crystal & symmetry & case & functional & remark & result & experiment \\
\hline
ZrAuIn (11-20) & P6$_{3}$/mmc, hexagonal & 7.2 Å thick & r2SCAN+SOC & doubtful: it includes the strain energy of another functional's geometry & surface energy γ 1.37 J m⁻² & - \\
Ca$_{2}$AuZn$_{2}$As$_{3}$ & P6$_{3}$/mmc, hexagonal & - & revPBE0 & doubtful & calculated widest band gap in the vicinity of the Fermi level 0.361 eV; calculated gap between the highest occupied and lowest unoccupied levels 0.361 eV & - \\
CdZn4Se4Te & R3m & (11-20) surface, 4.1 Å film & HSE06 & - & surface energy γ 0.19 J m⁻² & - \\
Hf2SnS4Se2 & P-3m1 & Te substituting for Se, 1 in 8 & HSE06+D3(BJ) & - & calculated widest band gap in the vicinity of the Fermi level 0.640 eV; calculated gap between the highest occupied and lowest unoccupied levels 0.640 eV & - \\
L-Mg$_{2}$NF & - & N-site As (As$_{\mathrm{N}}$), site fraction 1/10 & HSE06 & doubtful: two programs disagree under PBEsol & substitution energy E$_{sub}$ 2.82 eV & - \\
D019 WIr$_{3}$ & - & W-site Sb (Sb$_{\mathrm{W}}$), doped with 16.7% antimony & PBEsol & - & D(E) averaged from about 0.4 eV below to about 0.4 eV above E$_{F}$ 0.537 states/eV per atom & - \\
Y7RuO12 & P-1 & far pair & r2SCAN & - & total spin moment m$_{s}$ of the cell 2 μB; largest atomic spin magnetic moment 0.745 μB & - \\
RbKSc$_{2}$As$_{2}$O (100) & I4mm, tetragonal & 4.3 Å thick & r2SCAN & - & electron affinity (EA) 1.27 eV & - \\
KLi6IrO6 & R-3m & - & LDA & - & D(E) averaged from about 0.4 eV below to about 0.4 eV above E$_{F}$ 0.337 states/eV per atom; spin polarization P close to the Fermi level -57.33 %; largest atomic spin magnetic moment 1.099 μB & - \\
Ta$_{2}$TiC$_{3}$ & P-3m1, trigonal & C-site Cl (Cl$_{\mathrm{C}}$) (site 4 of 4), site fraction 1/24 & HSE12 & - & D(E) averaged from about 0.4 eV below to about 0.4 eV above E$_{F}$ 0.172 states/eV per atom & - \\
β1-Cu$_{3}$Al & Fm-3m, cubic & Al-site Li (Li$_{\mathrm{Al}}$), site fraction 1/8 & PBEsol & - & D(E) averaged from about 0.4 eV below to about 0.4 eV above E$_{F}$ 0.271 states/eV per atom & - \\
Sc2ZnGa & Fm-3m & (110) surface, 4.7 Å film & r2SCAN & - & workfunction 3.68 eV & - \\
TiTaNb & I4mm & (100) surface, 6.5 Å film & PBEsol & doubtful: the cells may differ in a second way, such as a distortion that only some of them made, so their differences needn't come from the stated change & surface energy γ 2.32 J m⁻² & - \\
Ba$_{3}$SrPd$_{2}$Ag$_{6}$Ga$_{8}$ & Fmm2, orthorhombic & - & HSE06 & - & E$_{form}$ -0.40 eV per atom & - \\
HfPdNiAl (11-20) & P-3m1, trigonal & 10.4 Å thick & HISS & - & D(E) averaged from about 0.2 eV below to about 0.2 eV above E$_{F}$ 0.401 states/eV per atom & - \\
RbMgAgTe$_{2}$ & I-4m2, tetragonal & - & HSE06 & - & E$_{form}$ -0.91 eV per atom & - \\
Si$_{4}$C (11-20) & R-3m, rhombohedral & 7.0 Å thick & PBEsol & - & workfunction 4.57 eV & - \\
Ca$_{2}$ZnNSb & P4/mmm, tetragonal & neutral Zn-on-Ca antisite (Zn$_{\mathrm{Ca}}$), 30-atom supercell & r2SCAN & - & D(E) averaged from about 0.4 eV below to about 0.4 eV above E$_{F}$ 0.111 states/eV per atom & - \\
Mg2Pb4S5Se & Pmm2 & - & LAK & - & calculated widest band gap in the vicinity of the Fermi level 1.227 eV; calculated gap between the highest occupied and lowest unoccupied levels 1.227 eV & - \\
IrCu2 & P-3m1 & (0001) surface, 12.6 Å film & PBEsol & - & workfunction 5.28 eV & - \\
SnBiSe$_{3}$ (010) & P2$_{1}$/m, monoclinic & 8.1 Å thick & PBEsol & - & electron affinity (EA) 4.28 eV & - \\
VIr2Zn & P4/mmm & (110) surface, 9.9 Å film & PBEsol & - & workfunction 5.07 eV & - \\
LaLuO3 & C2/m & - & r2SCAN & - & calculated band gap 4.25 eV & LaLuO3 (Pnma): optical gap = 5.6 eV (at an unstated temperature, on a single crystal) \\
K2CeAg2S4 & C2/m & - & PBEsol & - & calculated band gap 0.44 eV & - \\